MnFe4Co3 (Pmm2) by HSE06 hybrid DFT (remark: doubtful: it relaxed to a cell whose proportions differ from the given one's by over 8%) => electronic density of states near the Fermi level (within about 0.2 eV) 0.184 states/eV per atom, near-E$_{F}$ spin polarization 25.25 %, maximum atom-resolved spin moment 3.763 μ_B
Rh$_{3}$NiAl$_{6}$ (Amm2) by GGA-PBEsol => calculated density 6.556 g cm⁻³, mean nearest-neighbour distance 2.535 Å, unit-cell edge length a 4.367 Å, unit-cell parameter b 4.366 Å, c 14.06 Å, Rh-site bond length averaged over the 14 nearest neighbours 2.769 Å
Zr$_{3}$Sc$_{3}$Rh$_{4}$In$_{6}$ (Amm2), at 8 gigapascals by GGA-PBEsol => cell volume per atom 18.3 Å^3/atom
CoRhAl$_{4}$ (Cmmm) by GGA-PBEsol => electronic density of states near the Fermi level (within about 0.2 eV) 0.406 states/eV per atom
TaAsSe (P4/nmm) by r2SCAN meta-GGA => electronic density of states near the Fermi level (within about 0.2 eV) 0.667 states/eV per atom
CaSr3Pd (I4mm), on the lattice of BaSr3Pd by GGA-PBEsol => K$_{0}$ 13 GPa
ordered Hg$_{0.75}$Cd$_{0.25}$S$_{0.5}$Se$_{0.5}$ (Cmm2) by PET-MAD-S 1.6 (machine-learned potential) => cell volume per atom 27.7 Å^3/atom
RbCr$_{5}$S$_{8}$ (C2/m), (001) in-plane biaxial strain of +1.5% by HSE12s => maximum atom-resolved spin moment 3.150 μ_B
Fe$_{7}$Cr$_{6}$ (R$\bar{3}$m), (0001) in-plane biaxial strain of -1% by SevenNet-0 (machine-learned potential) => strain-induced change in total energy 2.580 meV per atom, average in-plane stress (tensile positive) -3.772 GPa
CF$_{3}$I (Cmce) by r²SCAN+D3(BJ) => reciprocal of the direction-averaged inverse hole effective mass 1.913 m0
B1 InN, (001) in-plane biaxial strain of -1.6% by GGA-PBEsol => strain-induced change in total energy 6.710 meV per atom, average in-plane stress (tensile positive) -5.383 GPa
YAuTe$_{2}$ (P$\bar{3}$m1) by TASK => conduction-band effective mass 0.34 m0
CuNbO$_{3}$ (C2/m), +1.5% axial strain in the [001] direction by HSE06 hybrid DFT => computed electronic band gap 2.27 eV [experiment: unstrained CuNbO3 (C2/m): band gap 2.0 eV]
L10 FePt, shear strain of +3% between the [110] and [001] directions by DFT-LDA => electronic density of states near the Fermi level (within about 0.2 eV) 0.769 states/eV per atom, avg. Fermi velocity v$_{F}$ 4.354 10⁵ m/s, near-E$_{F}$ spin polarization -13.78 %, maximum atom-resolved spin moment 2.694 μ_B, strain-induced change in total energy 5.336 meV per atom, σ$_{shear}$ 4.304 GPa [experiment: FePt (P4/mmm): ordered moment 2.8 μB (for Fe, by neutron diffraction, on a bulk sample)]
C49 HfGe$_{2}$, -1.5% axial strain in the [100] direction by r2SCAN meta-GGA => cell volume per atom 17.6 Å^3/atom [experiment: unstrained HfGe2 (Cmcm): volume 18.03 Å³/atom (diffraction)]
Ca4Au2O (P21/m) by GGA-PBEsol => cell volume per atom 25.4 Å^3/atom
ScZr$_{2}$Cu$_{3}$Al$_{3}$ (Amm2) by PBEsol+SOC => formation energy from the elements -0.46 eV atom⁻¹
La$_{3}$Cu$_{2}$Sn$_{4}$ (C2/m), (100) in-plane biaxial strain of -2% by r²SCAN+SOC => electronic density of states near the Fermi level (within about 0.2 eV) 0.429 states/eV per atom
WLi6 (Fm-3m) by GGA-PBEsol (remark: doubtful: a missing or small moment may come from starting with too little spin, or none) => formation energy from the elements 0.80 eV atom⁻¹
Nb$_{8}$Sn$_{3}$AuC$_{4}$ (Imm2), at 3 gigapascals by r2SCAN meta-GGA => electronic density of states near the Fermi level (within about 0.4 eV) 0.478 states/eV per atom
α-USrO$_{4}$ by mBEEF => reciprocal of the direction-averaged inverse hole effective mass 1.559 m0
Zr$_{2}$PdCu (P4/mmm), -1% axial strain in the [110] direction by EAM (force field) (remark: doubtful: it relaxed to a cell whose proportions differ from the given one's by over 8%) => strain-induced change in total energy 0.245 meV per atom, σ (uniaxial, tension positive) -0.618 GPa
C$_{2}$H$_{2}$N$_{2}$S$_{2}$ (Pbca), at 1.5 gigapascals by r²SCAN+D3(BJ) => cell volume per atom 12.8 Å^3/atom [experiment: C2H2N2S2 (Pbca) at ambient pressure: volume 14.53 Å³/atom (296 K, diffraction)]
chalcopyrite AgGaSe2 (I-42d), +3.38% shear strain between [001] and [110] by GGA-PBEsol (remark: doubtful: two programs disagree under PBEsol) => optical constant k at λ = 589 nm 1.057